First-principles data

formula  symmetry  system  experiment  functional  remark  result
NbLi  Pm-3m  -  -  LDA  -  density of states within about 0.2 eV of the Fermi energy 0.641 states/eV per atom; ⟨v_F⟩ 5.013 10⁵ m/s
CrOCl  -  2D sheet, +2.4% in-plane biaxial strain  -  RPBE+U  -  net spin moment 1.00 μB/atom
L12 NbRu₃  -  under biaxial strain of -0.8% in the (001) plane  -  CHGNet 0.3.0 (machine-learned potential)  without LO-TO splitting  ω_max(Γ) 118 cm-1
Pb₅S₄Se  #12  under biaxial strain of +3% in the (001) plane  -  PBE  -  V/N 28.6 A^3/atom
CaMgAsI  #25  -  -  PBEsol  -  frequency of the lowest Γ-point optical mode (negative values denote imaginary frequencies) 33.02 cm-1
FeMg3S8  R-3  -3% biaxial strain in the (11-20) plane  -  PET-OMat-S (machine-learned potential)  -  elastic strain energy 15.53 meV atom⁻¹; mean in-plane normal stress in the tension-positive convention -4.948 GPa
fcc Ag  -  -  shear modulus = 30 GPa (polycrystal, annealed, commercial purity), Young's modulus = 75.8 GPa (298 K), C11 = 120 GPa (fcc, single crystal, 298 K), C12 = 93 GPa (single crystal, 300 K)  revPBE  -  density of states within about 0.2 eV of the Fermi energy 0.280 states/eV per atom; ⟨v_F⟩ 13.81 10⁵ m/s; Voigt–Reuss–Hill shear modulus 24.53 GPa; Hill-averaged Young's modulus 66.61 GPa; elastic stiffness constant C11 95.75 GPa; elastic stiffness constant C12 69.21 GPa
Ta₂O₅  #25  under biaxial strain of +3% in the (100) plane  unstrained Ta2O5 (Amm2): band gap = 4.0 eV (powder, diffuse reflectance)  HSE06@PBE  -  theoretical minimum direct band gap 4.412 eV
ZrSiO₄  #65  at the lattice parameters of ZrTiO₄  -  PBEsol  -  average nearest-neighbor distance 1.941 Å; mean Si-site bond distance (CN = 6) 1.926 Å
LiZnH₂  #123  -  -  r2SCAN  -  lattice parameter along the a axis 3.562 Å; length of lattice vector c 2.859 Å; mass density 3.402 g/cc; average nearest-neighbor distance 1.907 Å
Ge₃Si₂C  #44  uniaxial [001] strain of +1.5%  -  GFN1-xTB (tight binding)  -  density of states within about 0.2 eV of the Fermi energy 0.031 states/eV per atom; elastic strain energy 1.206 meV atom⁻¹; stress along the uniaxial loading direction (positive for tension) 1.354 GPa
Ge₂Al₂S₅  #164  -  -  r2SCAN+rVV10  doubtful  density of states within about 0.2 eV of the Fermi energy 0.028 states/eV per atom
ZnBi  #61  under biaxial strain of +1.5% in the (001) plane  -  PET-MAD-S 1.6 (machine-learned potential)  -  elastic strain energy 2.698 meV atom⁻¹; mean in-plane normal stress in the tension-positive convention 1.049 GPa
trigonal Te  P3121  -  bulk modulus = 23 GPa (measurement temperature between 1 and 300 K)  PBE+D3  -  bulk modulus B 36 GPa
Tl₄Ga₄SSe₇  #6  under biaxial strain of +1% in the (001) plane  -  rev-vdW-DF2  -  maximum distance from S to its first-shell neighbors 2.620 Å; out-of-plane strain ε_⊥ for the (001) orientation -0.827 %
Sr₃PtCrO₆  #15  -  -  r2SCAN  -  net spin moment 0.00 μB/atom
Mg2SSe  P4/mmm  -1.5% uniaxial strain along [110]  -  HSE06@PBE  -  theoretical minimum direct band gap 3.280 eV
Cu2SnBi  P-6m2  -  -  PBEsol  -  density of states within about 0.2 eV of the Fermi energy 0.393 states/eV per atom; isotropically averaged Drude plasma energy 7.589 eV; basal-plane Drude plasma energy ħω_p 7.980 eV; c-axis Drude plasma frequency 6.739 eV; ρ_0λ averaged over transport directions 9.543 10⁻¹⁶ Ω m²; product of resistivity and electron mean free path in the ab plane 8.767 10⁻¹⁶ Ω m²
Co4W4Si7  I4/mmm  -  -  PBE  -  highest spin moment of any atom 0.000 μB
WReO₆  #65  at the lattice parameters of WMoO₆  -  PBEsol  -  theoretical energy band gap 0.00 eV
Cd2Zr2P3Cl3  C2/m  +2% uniaxial strain along [001]  -  PET-OMAD-S+D3(BJ) (machine-learned potential)  -  V/N 21.1 A^3/atom
WHfS₂Te₂  #187  -  -  PBE+D3(BJ)  -  density of states within about 0.2 eV of the Fermi energy 0.470 states/eV per atom
In₂PAs  #115  (001) biaxial strain, ε_∥ = +2.25%, ε_⊥ = 0  -  LDA  -  frequency of the lowest Γ-point optical mode (negative values denote imaginary frequencies) 60.87 cm-1
CuSbTe2  R3m  -  -  PET-OMat-S (machine-learned potential)  -  V/N 32.3 A^3/atom